[PET-OMat-S (machine-learned potential)] Ru5Ni2Ge4 in P3m1: ΔHf = -0.06 eV/atom
[r2SCAN+D3(BJ)] β-acetonitrile (MeCN), uniaxially strained by +4.5% along [010]: cell volume per atom = 9.7 Å³/atom [lab value: unstrained C2H3N (Cmc21): volume = 10.74 Å³/atom (206 K, diffraction)]
[SevenNet-0 (machine-learned potential)] tin antimonide (SnSb3) in R-3m: cell volume per atom = 32.0 Å³/atom
[DFT-r2SCAN] intermetallic Zr10CrW in P-1, (001)-plane biaxial strain: +1.6%, cell clamped out of plane (remark: doubtful: the result may have an error that comes from the set-up or the analysis): d_max from Zr to its first coordination shell = 3.728 Å
[MACE-MPA-0 (machine-learned potential)] intermetallic Ti4WIn3 in P4/mmm: cell volume per atom = 18.6 Å³/atom
[HISS] intermetallic W3Co2Al3 in P-62m: cell volume per atom = 14.0 Å³/atom
[r2SCAN+rVV10] intermetallic AgInBi in R3m (remark: doubtful): mean Fermi velocity ⟨vF⟩ = 10.55 10⁵ m/s
[DFT-PBEsol] intermetallic GaMnIr2 in P4/mmm: longitudinal sound speed in the polycrystalline material = 4.905 km/s, transverse sound velocity vt of the polycrystalline aggregate = 2.374 km/s, Debye temperature derived from elastic moduli = 332.9 K
[DFT-PBEsol] Nb2Mo2CN3 in P3m1, -1.2% uniaxial strain along [0001]: cell volume per atom = 10.3 Å³/atom
[EAM (force field)] Ni3Cu5 in P4mm, +2% uniaxial strain along [110]: cell volume per atom = 11.7 Å³/atom
[DFT-HSE06] tetramanganese nitride in Pm-3m, +1.5% (110) biaxial strain: density of states N(E) averaged over approximately EF ± 0.2 eV = 0.491 states/eV per atom, spin polarisation near the Fermi level = -28.34 %, largest local magnetic moment (spin contribution) = 3.945 Bohr magnetons [lab value: unstrained Mn4N (ε, Pm-3m): ordered moment = 3.85 μB (for Mn, 77 K, Mn I site, neutron diffraction)]
[DFT-PBEsol] intermetallic CoMn7 in Fm-3m (remark: not the ground state; doubtful): cell volume per atom = 10.3 Å³/atom
[DFT-PBEsol] Co6CdCu2Si3 in Cmmm: crystal density = 8.445 g/cm3, average nearest-neighbor distance ⟨dNN⟩ = 2.357 Å, length of lattice vector a = 3.798 Å, lattice constant b = 11.41 Å, c-axis lattice parameter = 6.147 Å, average of the 12 shortest interatomic distances from the Cu site = 2.609 Å
[WC] intermetallic Pd3Sn in Fm-3m, with the lattice vectors of Cu3Sn: density of states N(E) averaged over approximately EF ± 0.2 eV = 0.368 states/eV per atom, mean Fermi velocity ⟨vF⟩ = 9.213 10⁵ m/s
[DFT-r2SCAN] palladium platinum nickel germanide (PdPt2NiGe2) in P3m1, at a pressure of 1.5 GPa: ΔV/V0 = -0.913 %
[DFT (LDA)] gold copper iron oxide (AuCuFe2O4) in P-6m2, -2.4% (0001) biaxial strain: calculated bandgap energy = 0.00 eV
[DFT-PBEsol] Ta2Ti2S6TeSe in Cm: density of states N(E) averaged over approximately EF ± 0.4 eV = 0.459 states/eV per atom
[DFT-r2SCAN] Ni3In2Se2 in R-3m, +2% biaxial strain in the (0001) plane: density of states N(E) averaged over approximately EF ± 0.2 eV = 0.506 states/eV per atom, energy difference ΔE with respect to the unstrained lattice = 5.378 meV/atom, average of the two in-plane principal stresses (tension taken as positive) = 2.531 GPa
[rev-vdW-DF2] CSe2 in Pbcn (remark: doubtful): effective mass of electrons = 1.06 m_e
[DFT-PBEsol] SmOH in R-3m: ΔHf = -2.04 eV/atom
[PET-OMat-S (machine-learned potential)] magnesium zirconium nitride (MgZr3N4) in Pm-3m: lowest q = 0 optical phonon frequency ν_opt (minus sign if imaginary) = 186.9 cm⁻¹
[DFT-r2SCAN] TaNbV2GeSi in Pm: ΔHf = -0.57 eV/atom
[PET-OMat-S (machine-learned potential)] intermetallic HfMnCoSn in F-43m: bulk modulus K = 168 GPa
[DFT (LDA)] IrAlCoCu in P3m1: cell volume per atom = 12.2 Å³/atom
[PET-OMAD-S (machine-learned potential)] Pt2S2SeTe in P1, ordered, space group Cm, 54% unlike pairs (remark: doubtful: it includes the strain energy of another functional's geometry): E_rel (reference: Cm ordering, 46% unlike pairs) = -5.607 meV/atom
[MACE-MPA-0 (machine-learned potential)] lead titanium ruthenium oxide (Pb4TiRuO8) in Cmmm: ΔHf = -1.59 eV/atom
[DFT-HSE06] intermetallic NbMnGa in I4mm, with the lattice vectors of VMnGa: calculated bandgap energy = 0.00 eV
[EAM (force field)] intermetallic Fe4Pt3Pd in C2/m: cell volume per atom = 12.9 Å³/atom
[DFT-PBEsol] NaLaZr2O6 in R3, -0.75% uniaxial strain along [1-100] (remark: doubtful): hole effective mass (harmonic mean over directions) = 3.688 m_e
[DFT-r2SCAN] lead silicide (PbSi4) in Imm2: ΔHf = 0.22 eV/atom
[DFT (LDA)] VTe in Cmcm, +2% biaxial strain in the (001) plane: largest local magnetic moment (spin contribution) = 1.775 Bohr magnetons
[DFT-HSE06] copper zirconium phosphide (CuZrP2) in P4/nmm, at a pressure of 3 GPa: calculated bandgap energy = 0.00 eV